Computed values

* Na₃V₂SbO₆ (space group C2/m): PBE+U volume 11.9 Å³ per atom
* rutile-type tungsten(IV) oxide, +2.4% equibiaxial strain in (001): PET-OMAD-S (machine-learned potential) volume 11.4 Å³ per atom [expt.: unstrained WO2 (P21/c): volume 11.09 Å³/atom (diffraction)]